DFT results

With PBEsol, we obtain for Ga4La9 [I4/m] a volume of 28.9 Å³/atom. With EAM (force field), we obtain for Fe4Mo [I4/m] a volume of 12.4 Å³/atom. With PBEsol, we obtain for Al3MoTi4 [I4/mmm] a volume of 15.6 Å³/atom. Calculations on Ni5Si2 [Cccm] with PBEsol yield a volume of 10.8 Å³/atom. Calculations on La2Sc2Ge2N [I4/mmm] with r2SCAN yield a volume of 22.2 Å³/atom. Calculations on AlGaHf2Sb4Zr10 [Imm2] with r2SCAN yield a volume of 22.0 Å³/atom. Calculations on Ag4Au4Sn [I4/mmm] with PET-OMat-S (machine-learned potential) yield a volume of 18.5 Å³/atom. Calculations on I4MoO [I4/m] with r²SCAN+rVV10 yield a volume of 30.5 Å³/atom. Calculations on α-O4Sr2V [I4/mmm] with MACE-MPA-0 (machine-learned potential) yield a volume of 13.7 Å³/atom. Experiment gives it a volume of 13.22 Å³/atom (diffraction). Calculations on AlLa3O [Cmcm] with PBEsol yield a volume of 24.7 Å³/atom. With PET-OMat-S (machine-learned potential), we obtain for Hf3Ni2Si4 [C2/m] a volume of 15.1 Å³/atom. With r2SCAN, we obtain for GeInTe3 [P2_1/m] a volume of 31.9 Å³/atom. Calculations on Cu2ZnGeSe4 (CZGSe) [C2] with r2SCAN yield a volume of 21.8 Å³/atom. In experiments on Cu2ZnGeSe4 (I-42m), the volume is 21.73 Å³/atom (diffraction). With HSE06, we obtain for Al3MoSc4 [Fmmm] a volume of 19.1 Å³/atom. Calculations on CuHfTi [I4mm] with PBEsol yield a volume of 16.4 Å³/atom. With PBEsol, we obtain for Al3Ge2La3Rh [P-62m] a volume of 21.8 Å³/atom.